First-principles data

r2SCAN predicts that the (100) surface of scandium bismuth oxide (Sc4Bi2O) [I4/mmm, #139] (8.6-Å-thick slab) has a work function of 3.52 eV.
PBEsol predicts that aluminum tantalum niobium oxide (Al2TaNbO8) [P2, #3] has an electron effective mass of 1.60 m_e.
HSE06 gives a neutral Ta-on-Nb antisite in tantalum niobium oxide (TaNbO5) [C2, #5] (28 atoms/cell) a theoretical widest gap near the Fermi level of 4.353 eV and a theoretical gap between filled and empty levels of 4.353 eV.
Experimentally, Co2MnGa (Fm-3m) has an ordered moment of 3 μB (L21, for Mn). LDA gives Heusler Co2MnGa [Fm-3m] a density of states within about 0.4 eV of the Fermi level of 0.752 states/eV per atom, a spin polarisation near the Fermi level of 61.91 % and a largest spin moment on one atom of 2.554 μB.
r²SCAN+SOC gives uranium platinum carbide (U2PtC2) [I4/mmm, #139] a magnetic moment of 0.56 μB/atom.
HSE06 predicts that Al substituting for Mg in MgHg2Zn2Te5 [I-4m2] (1 in 5) has a theoretical widest gap near the Fermi level of 0.971 eV and a theoretical gap between filled and empty levels of 0.000 eV.
optPBE-vdW gives a neutral interstitial F atom in manganese zinc iron oxide (MnZnFe4O8) [F-43m, #216] (vs. pure elements, 28 atoms/cell) (remark: doubtful: it includes the strain energy of another functional's geometry) a formation energy of -0.19 eV.
r2SCAN predicts that a neutral Co-on-Ni antisite in intermetallic Mo2CoNi [P4/mmm, #123] (32 atoms/cell) has a mean outward shift of the defect site's first shell of neighbours of 0.004 Å and a largest shift of a host atom of 0.035 Å.
SCAN+rVV10 predicts that intermetallic Rh3Sn [Pm-3m, #221] has a density of states within about 0.2 eV of the Fermi level of 0.941 states/eV per atom and a mean Fermi velocity of 3.439 10⁵ m/s.
PBEsol+DMFT predicts that a neutral Ta vacancy in TaFePt2 [I4/mmm] (36-atom cell) has a largest lasting moment of a d shell in the paramagnet of 2.495 μB and a largest instantaneous moment of a d shell of 2.705 μB.
As measured, undoped CuSiO3 (dehydrated dioptase, R-3) has a band gap of 3.52 eV (powder, 300 K, UV-VIS reflectance). r²SCAN+rVV10 predicts that Nb substituting for Si in CuSiO3 [Pmma] (12.5% Nb) (remark: not the ground state; doubtful) has a theoretical widest gap near the Fermi level of 1.199 eV.
PBEsol predicts that the (11-20) intermetallic Mg4Ag3Sn surface [R-3m, #166] (9.5-Å-thick slab) has a theoretical band gap of 0.00 eV.